DFT results

We ran GGA-PBEsol on tetragonal Ti-Ru-Pt-Al compound TiRuPtAl (I$\bar{4}$m2, No. 119) and found that its volume per atom is 14.2 Å³ per atom. When monoclinic Bi$_2$SeTe$_2$ (C2/m, No. 12) is calculated with optB88-vdW, the volume per atom is 34.7 Å³ per atom. When tetragonal Zn$_2$HgSTe$_2$ (I$\bar{4}$m2, No. 119) is calculated with PET-MAD-S 1.6 (machine-learned potential), the volume per atom is 27.4 Å³ per atom. When orthorhombic Al$_2$Ga$_3$P$_3$Sb$_2$ (Imm2, No. 44) is calculated with BEEF-vdW, the volume per atom is 24.3 Å³ per atom. We ran PET-OMat-S (machine-learned potential) on HfCdGa2 (P4/mmm) and found that its volume per atom is 18.5 Å³ per atom. When CoSi2 (Fm-3m) is measured, the volume is 12.87 Å³/atom (diffraction). We ran SCAN+rVV10 on fluorite-type CoSi2 (Fm-3m) and found that its volume per atom is 12.4 Å³ per atom. We ran SevenNet-l3i5 (machine-learned potential) on tetragonal AlGe$_2$Sb (I$\bar{4}$2d, No. 122) and found that its volume per atom is 27.0 Å³ per atom. In the lab, Ca2CuO3 (Immm) shows a volume of 12.56 Å³/atom (diffraction). We ran HSE on orthorhombic dicalcium cuprate (Ca$_2$CuO$_3$) (Immm, No. 71) and found that its volume per atom is 12.5 Å³ per atom. We ran HSE on rhombohedral Ir-Pd compound IrPd (R$\bar{3}$m, No. 166) and found that its volume per atom is 14.3 Å³ per atom. When SrCaO4 (C2) is calculated with r²SCAN, the volume per atom is 14.0 Å³ per atom. We ran r²SCAN on orthorhombic Ba$_2$MgCd$_3$Ge$_4$ (barium magnesium cadmium germanide) (C222, No. 21) (+1% (001) biaxial strain) and found that its volume per atom is 25.2 Å³ per atom. We ran r²SCAN on rhombohedral Hg$_5$Mg$_2$Se$_2$Te$_5$ (R3m, No. 160) and found that its volume per atom is 33.0 Å³ per atom.